DFT results

Within HISS, triclinic BaBO3 (P1) (under 3 GPa) is found to have a calculated band gap of 5.78 eV. Within HSE, rhombohedral AuBa2As (R-3m) is found to have a calculated band gap of 1.11 eV. Within LDA, rhombohedral In2B5P3As4 (R3m) is found to have a calculated band gap of 0.00 eV. rhombohedral HfMgN2 (R-3m) was studied in rVV10, where its calculated band gap equals 1.27 eV. Within r2SCAN+D3(BJ), trigonal Hf2ZrS2Se4 (P3m1) is found to have a calculated band gap of 0.68 eV. Within SCAN, cubic AlZn4Sc (F-43m) is found to have a calculated band gap of 0.00 eV. orthorhombic Ir5Re (Cmmm) was studied in r2SCAN+SOC, where its calculated band gap equals 0.00 eV. Within GLLB-SC, cubic Ba2NaO6I (Fm-3m) is found to have a calculated band gap of 5.26 eV. In the lab, unstrained Ir (Fm-3m) shows a band gap of 0 eV (a metal, no gap). Ir (-1.5% axial strain in the [111] direction) was studied in r²SCAN, where its calculated band gap equals 0.00 eV. tetragonal SnPdCa (P4/nmm) (at the lattice parameters of CaNiSn) was studied in HSE, where its calculated band gap equals 0.00 eV. half-Heusler IrNbGe (-1.5% axial strain in the [111] direction) was studied in HSE, where its calculated band gap equals 1.29 eV. Within HSE, rhombohedral Ga3AlCu2O8 (R-3m) (remark: doubtful) is found to have a calculated band gap of 2.51 eV.